Within r2SCAN, NbGe5 in P-1 is found to have a volume of 19.8 Å³ per atom.
Within r2SCAN, AgTiVO5 in P-1 is found to have a density of 4.89 g/cm³ and an energy above competing phases of 23 meV/atom.
Zn2OSe in P2_1 (spin-unpolarized) was studied in r²SCAN+rVV10, where its formation energy equals -1.15 eV per atom.
Within r²SCAN+rVV10, Bi3NbO3 in P-1 (spin-unpolarized) is found to have a calculated band gap of 0.00 eV.
BeAl2GeN4 in Pc was studied in r2SCAN, where its volume equals 9.8 Å³ per atom.
Within r2SCAN, BaTe2O7 in Imma is found to have a volume of 14.5 Å³ per atom.
Within r²SCAN+U, NaVF5 in C2/c is found to have a calculated band gap of 1.59 eV.
MgFeTe2 in P-3m1 was studied in r2SCAN, where its formation energy equals -0.42 eV per atom.
Within r2SCAN, Ti5CN4 in I4/m is found to have a shear modulus of 203 GPa and a Young's modulus of 494 GPa. When Ti5CN4 (alloy, Fm-3m) is measured, the Young's modulus is 451 GPa (298 K, sound velocity).
Within r²SCAN+DMFT at 600 K with a fixed double counting, Fe3CoNi4B4 in Aem2 (double counting: fixed, bands: r2scan, kelvin: 600) is found to have a magnetic ions' share of the states at the poorer edge of the gap by DMFT, taken as 0 if there is no gap or a wide band sets it of 0.00 %.
Within r²SCAN+rVV10, RhZrTe4 in C2/m is found to have a magnetic moment of 0.00 μB per atom.
perovskite NaSbO3 in Pnma was studied in r2SCAN, where its electronic permittivity by r2SCAN equals 3.89.
Within r2SCAN, Co2Zn3 in P4_132 is found to have a formation energy of -0.07 eV per atom.
Ba2Al2Te5 in Aea2 was studied in r2SCAN, where its magnetic moment equals 0.00 μB per atom.
Within r2SCAN, zincblende Ge0.5Si0.5 is found to have a density of 3.92 g/cm³ and a cohesive energy of 4.26 eV/atom.
MgZr2NbO3N3 in R3 was studied in r2SCAN, where its density equals 5.35 g/cm³, its energy above competing phases equals 115 meV/atom and its cohesive energy equals 6.56 eV/atom.